Calculated properties

At the HSE06@PBE level, H6InMg2Tl (P4/mmm) (+1.2% biaxial strain in the (100) plane) shows a theoretical band gap E_g of 0.60 eV.
At the GFN1-xTB (tight binding) level, MoNbS3Se (P3m1) (at 1.5 GPa) (remark: doubtful: it relaxed to a cell whose proportions differ from the given one's by over 8%) shows a theoretical band gap E_g of 0.00 eV.
At the DFT-PBE level, CdS2Zn (Ima2) (-4.5% biaxial strain in the (100) plane) shows a theoretical band gap E_g of 1.34 eV.
At the DFT-PBEsol level, NaCdBO3 (C2/c) shows a theoretical band gap E_g of 2.03 eV.
At the PBE0@PBE level, AlSe3Y (R32) (-3% biaxial strain in the (0001) plane) shows a theoretical band gap E_g of 2.60 eV.
At the HSE06@PBE level, monoclinic O2Zr (-1.5% biaxial strain in the (010) plane) shows a theoretical band gap E_g of 5.74 eV. Experiment gives unstrained O2Zr (P21/c) a band gap of 5.5 eV.
At the TASK level, WMoS2Se2 (P3m1) (remark: doubtful: the gap is so narrow that the bands may be crossed or inverted) shows a theoretical band gap E_g of 0.10 eV. In experiments on WMoS2Se2 (alloy, P63/mmc), the optical gap is 1.74 eV (nanostructure, UV-Vis absorbance).
At the DFT-PBEsol level, N2NbV (Pmm2) (+1.5% biaxial strain in the (001) plane) shows a theoretical band gap E_g of 0.00 eV.